Compound & Symmetry & System & measured & Theory & Remark & Result \\
\hline
3R-WS2 & R3m & sheet, 1 layer & WS2 (R3m): ionisation energy 5.74 eV (film, 1 layer) & HSE06@PBE & - & ionization energy 5.9 eV \\
NiPdMn2 & I4/mmm, #139 & - & - & WC & not the ground state; doubtful: it includes the strain energy of another functional's geometry & energy relative to the composition-weighted average of NiMn and PdMn in their Pm-3m forms 50.56 meV atom⁻¹ \\
Cs3HF2 & Immm, #71 & - & - & GGA-PBEsol & - & Debye temperature from elastic constants 164.1 K \\
HgZnS2 & R3m & Cu substituting for Zn, 1 in 7 & - & r²SCAN & - & calculated maximum bandgap in the neighbourhood of the Fermi energy 0.735 eV; calculated HOMO-LUMO gap 0.000 eV \\
TiSn2S4Se2 & P3m1 & Al substituting for Sn (next to 3 S and 3 Se), 12.5% Al & - & SCAN & doubtful & total spin magnetic moment of the cell 0.140 μ_B; largest atomic spin magnetic moment 0.022 μ_B \\
(11-20)-oriented NiAs-type chromium monotelluride surface & - & film thickness 4.0 Å & - & GGA-PBEsol & doubtful & net magnetization 2.0 μ_B/atom \\
Li2IrIn & F-43m, #216 & neutral Ir vacancy, 32-atom cell, μi = μi(pure element) & - & PET-OMAD-S (machine-learned potential) & - & formation energy E_f 0.2 eV \\
Na3AgSb4Se7S & Cm, #8 & - & - & GGA-PBEsol & - & ΔHf -0.5 eV atom⁻¹ \\
BAl3As4 & Amm2 & Ge substituting for B, 1 in 4 & - & GGA-PBEsol & - & ΔE_sub -1.0 eV \\
(11-20)-oriented InAlO3 surface & R3c, #161 & film thickness 10.4 Å & - & GGA-PBEsol & - & calculated direct gap Eg,dir 1.702 eV \\
SnGeO2 & P4/nmm, #129 & neutral Sn on the Ge site, calculated in a cell of 32 atoms & - & r2SCAN+rVV10 & - & average outward movement of the atoms coordinating the defect site 0.074 Å; max. displacement of host atoms 0.074 Å \\
InGaAlAs3 & Pmm2, #25 & neutral Ga vacancy, calculated in a cell of 24 atoms & - & GGA-PBEsol & - & calculated maximum bandgap in the neighbourhood of the Fermi energy 0.267 eV; calculated HOMO-LUMO gap 0.000 eV \\
GeSb2Se4 & R3m, #160 & atomically thin sheet, 2-layer slab & - & revPBE & doubtful & workfunction 4.5 eV \\
LaGdY10 & Cm, #8 & - & - & GGA-PBEsol & - & D_calc 5.200 g/cm^3; average nearest-neighbor distance 3.491 Å; unit-cell parameter a 7.183 Å; lattice parameter b 11.28 Å; unit-cell edge length c 9.509 Å; conventional unit-cell parameter β 100.9 degrees \\
Ti & Fm-3m & (001) surface, 10.3 Å film & Ti (P63/mmc): mean surface energy 1.7 J/m² & GGA-PBE & - & surface energy σ 1.6 J/m^2 \\
HfGeO4 & P2/c & - & - & GGA-PBEsol & - & average ε∞ 4.196; zero-frequency electronic refractive index (directional average) 2.048 \\
GaAlAsP & I212121 & - & - & HSE06@PBE & - & calculated energy band gap 2.0 eV \\
Cd3HgS3Se & P3m1, #156 & neutral Hg vacancy, calculated in a cell of 32 atoms & - & r²SCAN & - & average outward movement of the atoms coordinating the defect site -0.145 Å; max. displacement of host atoms 0.244 Å \\
HfGe & P-3m1 & As substituting for Ge, 25% As & - & r2SCAN+rVV10 & - & near-Fermi-level density of states (DOS, window half-width ≈ 0.4 eV) 0.652 states/eV per atom \\
HfZrTi4N6 & Pm, #6 & - & - & MACE-MPA-0 (machine-learned potential) & - & ΔHf -1.7 eV atom⁻¹ \\
Fe14CoPd & Pm-3m & - & - & EAM (force field) & - & aggregate shear-wave velocity VS 3.043 km/s; Debye temperature from elastic constants 444.8 K \\
NiCuAl & P3m1 & neutral Ni vacancy, 27-atom cell & - & r²SCAN & - & near-Fermi-level density of states (DOS, window half-width ≈ 0.4 eV) 0.538 states/eV per atom \\
Ge4SOSeTe & Pm, #6 & - & - & r2SCAN+rVV10 & - & avg. distance from S to its 3 NNs 2.428 Å; avg. distance from O to its 3 NNs 2.018 Å \\
In4TeSeS2 & P3m1, #156 & Sb-for-S substitution (site 2 of 2), 1 of 8 replaced & - & PBE+D3(BJ) & doubtful: the moment doesn't fit the electron count, so bands are partly filled on this k-mesh & total spin magnetic moment of the cell 0.778 μ_B; largest atomic spin magnetic moment 0.074 μ_B \\